Calculated properties

crystal  space group  case  experiment  functional  calculated minimum direct energy gap [eV]
GeSb₂Se₄  -  free-standing 2D crystal  -  HSE  0.599
orthorhombic lead zirconium oxide (PbZrO₃)  Pnma  -  -  HSE06@PBE  3.788
tetragonal rubidium zinc arsenide (RbZn₄As₃)  P4/mmm  (001) plane strained biaxially by +0.75%  unstrained RbZn4As3 (P4/mmm): band gap = 0.58 eV (polycrystal, Arrhenius fit of intrinsic resistivity above 595 K)  PBE0  1.131
moschelite (HgI)  -  under an applied pressure of 3 GPa  -  LDA (VWN)  1.540
monoclinic PbGeF₈  C2/m  constrained to the SnGeF₈ lattice  -  DFT-LDA  2.513
rhombohedral PbSiAs₂  R3m  -  -  PBE0  1.285
zinc-blende CuBr  -  (001) plane strained biaxially by +3%  unstrained CuBr (γ, F-43m): band gap = 2.91 eV (298 K, direct)  LDA+SOC  0.281
orthorhombic BaTeF₆  Fdd2  +2% uniaxial strain parallel to [010]  -  optB88-vdW  5.304